Simulation summary

| Formula | Symmetry | System | Functional | Remark | Result | measured |
|---|---|---|---|---|---|---|
| NiVO4 | #12 | - | DFT-PBEsol | - | net spin moment 0.1 μB per atom | - |
| BeCd3Se2Te2 | Pmm2 | - | DFT-HSE06 | - | calculated smallest direct gap 1.528 eV; median energy of optical transitions 5.549 eV | - |
| Ni9InSn2 | #187 | - | DFT-PBEsol | - | net spin moment 0.3 μB per atom | - |
| Co3AgCu4 | Cm | +2.25% shear strain between [100] and [010] | DFT-PBEsol | - | net spin moment 0.6 μB per atom | - |
| HgPbSSe | #10 | - | DFT-PBEsol | - | a-axis length 7.654 Å; cell length b 4.463 Å; unit-cell parameter c 8.075 Å; angle between the a and c axes of the conventional cell 102.5 °; shortest Se–X distance (X in the first shell) 2.412 Å; d_max from Se to its first coordination shell 2.412 Å | - |
| NaSr4Ta3O12 | #229 | - | DFT-r2SCAN | - | calculated smallest direct gap 3.592 eV | - |
| Ag2BiTlSe4 | #12 | - | PET-OMat-S (machine-learned potential) | - | formation energy from the elements -0.2 eV atom⁻¹ | - |
| KCu2PSe4 | #23 | - | SevenNet-l3i5 (machine-learned potential) | without LO-TO splitting | highest optical phonon frequency at Γ 362 cm⁻¹ | - |
| Hf6C2B | #163 | - | MS0 | doubtful: it includes the strain energy of another functional's geometry | energy difference ΔE with respect to the P-31m arrangement having 67% dissimilar-atom pairs 1.934 meV/atom | - |
| Y2AsSb | #194 | - | DFT-PBEsol | - | mean atomic volume 26 A^3/atom | - |
| RuAl3Co2 | #156 | - | DFT-r2SCAN | - | mass per unit volume 6.106 g/cm³; average nearest-neighbor distance ⟨dNN⟩ 2.555 Å; a-axis length 2.739 Å; unit-cell parameter c 12.55 Å; average distance from the Al site to its 12 nearest neighbors 2.730 Å | - |
| AuPbBi | F-43m | - | DFT-PBEsol | - | near-Fermi-level density of states (DOS, window half-width ≈ 0.2 eV) 0.390 states/eV per atom | - |
| UCu2P2O10 | C2/m | - | DFT-PBEsol | - | mean atomic volume 13 A^3/atom | - |
| LaMn2SiN | Cmcm | -0.75% uniaxial strain along [100] | DFT-r2SCAN | - | net spin moment 0.0 μB per atom | - |
| C4H5N3O2 | #1 | at 1.5 GPa | r2SCAN+D4 | - | mean atomic volume 9 A^3/atom | C4H5N3O2 (P1) at ambient pressure: volume = 9.69 Å³/atom (105 K, diffraction) |
| Sr4ZnO5 | #87 | - | MACE-MPA-0 (machine-learned potential) | - | formation energy from the elements -2.5 eV atom⁻¹ | - |
| Na2FeH4 | #139 | - | RPA@PBEsol | doubtful: it includes the strain energy of another functional's geometry | formation energy from the elements -0.1 eV atom⁻¹ | - |
| FeCo3Pt | #11 | - | PET-OMat-S (machine-learned potential) | - | mean atomic volume 12 A^3/atom | - |
| LiH2I | #11 | - | rev-vdW-DF2 | without LO-TO splitting | highest optical phonon frequency at Γ 4311 cm⁻¹ | - |
| Cd2Hg3S3Se2 | #166 | on the lattice of Cd2Pb3S3Se2 | DFT-HSE06 | - | calculated bandgap energy 0.0 eV | - |
| NaBaLaBr6 | #143 | +0.5% biaxial strain in the (0001) plane | r2SCAN+D4 | doubtful | hole effective mass (harmonic mean over directions) 1.927 mₑ | - |
| Ni2AuZn | #139 | - | PET-OMat-S (machine-learned potential) | without LO-TO splitting | highest optical phonon frequency at Γ 230 cm⁻¹ | - |
| UNiP2 | #129 | - | DFT-PBEsol | - | mass per unit volume 9.736 g/cm³; average nearest-neighbor distance ⟨dNN⟩ 2.502 Å; a-axis length 3.695 Å; unit-cell parameter c 8.960 Å; P-site bond distance averaged over the first neighbor shell 2.575 Å | - |
| cubic perovskite CdTiO3 | Pm-3m | - | DFT-PBEsol | - | formation energy from the elements -2.2 eV atom⁻¹ | CdTiO3 (α): formation enthalpy = -294.42 kcal/mol (298 K) |